DFT results

Compound; Space group; Case; Method; Remark; Result; experiment
trigonal C₄Si₃Ta; P3m1; neutral Si-site vacancy (VSi) (site 2 of 3), 32-atom cell, from the pure elements; DFT (PBE); doubtful: it includes the strain energy of another functional's geometry; defect formation enthalpy ΔHf 4.94 eV; -
monoclinic Al₂CuNi; P2/m; Zn replacing Al (ZnAl) (next to 6 Al, 2 Cu and 4 Ni), 1 in 16; DFT (r2SCAN); doubtful: it includes the strain energy of another functional's geometry; substitutional energy 0.38 eV; -
moganite (silicon dioxide); C2/c; (0 0 1) surface plane, 10.3 Å film; DFT (PBEsol); -; γ_surf 2.20 J m⁻²; SiO2 (phase not stated): mean surface energy 0.287 J/m² (surface free energy in vacuo)
tetragonal ordered Hf₀.₅Ti₀.₅O₂; I4₁/a; -; SCAN; doubtful: it includes the strain energy of another functional's geometry; E_f -3.63 eV per atom; HfTiO4 (orthorhombic alpha-PbO2 type, disordered, Pbcn): formation enthalpy -2034 kJ/mol (powder, 298 K, oxide-melt solution calorimetry with tabulated oxide enthalpies)